Calculated properties

We ran HSE06@PBE on monoclinic MgSnO<sub>2</sub> (space group P2<sub>1</sub>/m, No. 11) and found that its calculated band gap is 2.6 eV.
We ran PBE+D3 on the (11-20) surface of K4ZnP2 (space group R-3m) (5.7 Å film) and found that its calculated band gap is 0.6 eV.
We ran r²SCAN on the chalcopyrite AgInSe<sub>2</sub> (110) surface (6.4 Å film) and found that its calculated band gap is 1.7 eV. When bulk AgInSe2 (I-42d) is measured, the band gap is 1.2 eV.
We ran GGA-PBEsol on rhombohedral ordered Sc<sub>0.8</sub>In<sub>0.2</sub>N (space group R-3m, No. 166) and found that its calculated band gap is 0.4 eV.
When the monoclinic Cd<sub>2</sub>Zn<sub>2</sub>Se<sub>3</sub>Te (010) surface (space group Cm, No. 8) (6.3 Å film) is calculated with PBE+D3, the calculated band gap is 1.9 eV.
We ran PBE0@PBE on the orthorhombic Ta<sub>3</sub>N<sub>5</sub> (001) surface (space group Cmcm, No. 63) (20.7 Å film) and found that its calculated band gap is 3.1 eV.
We ran HSE06@PBE on a 2D form of orthorhombic MgSn<sub>3</sub>O<sub>4</sub> (space group Amm2, No. 38) (1 layer) and found that its calculated band gap is 3.5 eV.
When the (110) surface of IrSbS (space group Pmn21) (12.1 Å film) is calculated with PBE0@PBE, the calculated band gap is 1.4 eV.
When a 2D form of Ba<sub>3</sub>CaBi<sub>4</sub>S<sub>8</sub>F<sub>4</sub> is calculated with GGA-PBE, the calculated band gap is 0.6 eV.
We ran HSE06@PBE on the rhombohedral AlBN<sub>2</sub> (11-20) surface (space group R3m, No. 160) (7.2 Å film) and found that its calculated band gap is 3.4 eV.
When a 2D form of rhombohedral InTe (space group R3m, No. 160) (1 layer) is calculated with HSE06@PBE, the calculated band gap is 2.2 eV. In experiments on InTe (P63/mmc), the band gap is 1.8 eV (film, 2 layers, scanning tunnelling spectroscopy).
We ran revPBE on monoclinic Y<sub>3</sub>Sc<sub>4</sub>N<sub>7</sub> (space group C2/m, No. 12) (remark: doubtful: the gap is so narrow that the bands may be crossed or inverted) and found that its calculated band gap is 0.1 eV.
We ran r2SCAN+rVV10 on the (110) surface of NbP (space group I41md) (7.0 Å film) and found that its calculated band gap is 0.0 eV. In the lab, bulk NbP (non-centrosymmetric tetragonal, I41md) shows a band gap of 0 eV (metallic, no gap).
We ran HSE06@PBE on a sheet of Zr8N8Cl6IBr and found that its calculated band gap is 3.1 eV.
We ran HSE on a 2D form of SnSiS<sub>2</sub>Te<sub>2</sub> and found that its calculated band gap is 0.0 eV.
When tetragonal LaSiGeNbO<sub>8</sub> (space group I-4m2, No. 119) is calculated with r2SCAN+rVV10, the calculated band gap is 2.7 eV.